DFT results

formula, space group, theory, remark, result, expt.
Ge5Mn3Zn2, "P4/mmm, No. 123", r2SCAN, the magnetic order is undecided, maximum on-site magnetic moment 3.31 Bohr magnetons; saturation magnetization 0.17 T; absolute value of the spin polarization at E_F 12 %; energy by which FM order is favored over the best competing order -68 meV per magnetic atom, -
O6RuSi2, "P21, No. 4", r2SCAN, -, maximum on-site magnetic moment 1.05 Bohr magnetons; saturation magnetization 0.00 T; absolute value of the spin polarization at E_F 0.00 %, -
CoFeSb, "F-43m, No. 216", r2SCAN, -, maximum on-site magnetic moment 3.12 Bohr magnetons; saturation magnetization 0.97 T; absolute value of the spin polarization at E_F 100 %; energy by which FM order is favored over the best competing order 127 meV per magnetic atom, -
CoCuF3, "P-1, No. 2", r²SCAN+U, -, maximum on-site magnetic moment 2.64 Bohr magnetons; saturation magnetization 0.00 T; absolute value of the spin polarization at E_F 0.00 %; energy by which FM order is favored over the best competing order -14 meV per magnetic atom, -
BMo3N5, "Cm, No. 8", r2SCAN, the magnetic order is undecided, maximum on-site magnetic moment 0.61 Bohr magnetons; saturation magnetization 0.02 T; absolute value of the spin polarization at E_F 46 %; energy by which FM order is favored over the best competing order 0.0 meV per magnetic atom, -
AgOPt3, "Pm, No. 6", r2SCAN, the magnetic order is undecided, maximum on-site magnetic moment 0.43 Bohr magnetons; saturation magnetization 0.08 T; absolute value of the spin polarization at E_F 9 %; energy by which FM order is favored over the best competing order 0.0 meV per magnetic atom, -
copper(I) ferrite, "P3m1, No. 156", r²SCAN+U, -, maximum on-site magnetic moment 3.54 Bohr magnetons; saturation magnetization 0.00 T; energy by which FM order is favored over the best competing order -115.1 meV per magnetic atom, "CuFeO2 (delafosite, R-3m): ordered moment 4.4 μB (for Fe); CuFeO2 (delafossite, rhombohedral, R-3m): saturation moment per atom 1.25 μB (powder, in a saturating field, 8 K, pulsed-field magnetization)"
CuHf2O5, Pnma, r2SCAN, -, maximum on-site magnetic moment 0.68 Bohr magnetons; saturation magnetization 0.00 T; energy by which FM order is favored over the best competing order -4 meV per magnetic atom, -